Simulation summary

LDA gives cubic Mn2CoSb (F-43m) a mean atomic volume of 12.6 Å³/atom.
PBEsol predicts that Ga5Al3N8 (Cm) (-0.75% uniaxial strain along [001]) has a mean atomic volume of 11.0 Å³/atom.
GFN1-xTB (tight binding) gives orthorhombic SiGe7 (Pmm2) a mean atomic volume of 24.0 Å³/atom.
MACE-MPA-0 (machine-learned potential) gives SiGe5Sb8 (Pm) a mean atomic volume of 32.1 Å³/atom.
EAM (force field) gives orthorhombic W5Mo2 (Fmmm) (+3% biaxial strain in the (001) plane) a mean atomic volume of 16.4 Å³/atom.
r2SCAN predicts that monoclinic Al2B3N3P2 (Cm) (at 5 GPa) has a mean atomic volume of 9.9 Å³/atom.
r2SCAN gives tetragonal NbRu (P4/mmm) a mean atomic volume of 15.8 Å³/atom. Measurements on NbRu (P4/mmm) find a volume of 15.88 Å³/atom (diffraction).
SevenNet-0 (machine-learned potential) predicts that trigonal Cu2InGaO4 (P-3m1) has a mean atomic volume of 12.8 Å³/atom.
PBE gives cubic metallic lithium (Im-3m) a mean atomic volume of 20.3 Å³/atom. When it is measured, the volume is 21.05 Å³/atom (20 K, diffraction).
r2SCAN gives trigonal Mg2Cd2Se3Te (P3m1) (+3.6% biaxial strain in the (0001) plane) a mean atomic volume of 30.4 Å³/atom.
SevenNet-l3i5 (machine-learned potential) predicts that hexagonal Zn2Al2O5 (P63/mmc) (-3% biaxial strain in the (10-10) plane) has a mean atomic volume of 10.3 Å³/atom.
PBEsol predicts that NbN (Fm-3m) has a mean atomic volume of 10.5 Å³/atom. In the lab, it shows a volume of 10.52 Å³/atom (diffraction).
PBE predicts that rhombohedral ZrSi3N4 (R-3m) has a mean atomic volume of 9.5 Å³/atom.
PET-OMat-S (machine-learned potential) predicts that rhombohedral CoIr3Sn4 (R3) has a mean atomic volume of 17.4 Å³/atom.
PW91 gives D022 niobium trialuminide (+3.6% uniaxial strain along [001]) a mean atomic volume of 16.5 Å³/atom.
SevenNet-l3i5 (machine-learned potential) predicts that La4Ni3O10 (I4/mmm) has a mean atomic volume of 12.4 Å³/atom. Experimentally, La4Ni3O10 (Cmce) has a volume of 12.16 Å³/atom (diffraction).
LDA predicts that orthorhombic Ga4S3Te3 (Immm) (at 1 GPa) has a mean atomic volume of 20.7 Å³/atom.
PBEsol gives triclinic Mg4Sn2SiGeN8 (P1) a mean atomic volume of 12.5 Å³/atom.
PW91 gives BC2P (P2221) a mean atomic volume of 8.5 Å³/atom.
r2SCAN gives Al2PSb (P3m1) a mean atomic volume of 24.7 Å³/atom.
optB88-vdW+U gives trigonal Cd2Zn2SeSTe2 (P3m1) a mean atomic volume of 28.3 Å³/atom.
PBEsol gives trigonal GaAl2As3 (P3m1) a mean atomic volume of 22.8 Å³/atom.
PBE gives Ga2BC2 (I4/mmm) a mean atomic volume of 11.3 Å³/atom.
r2SCAN gives rhombohedral TiNbN2 (R-3m) a mean atomic volume of 10.1 Å³/atom.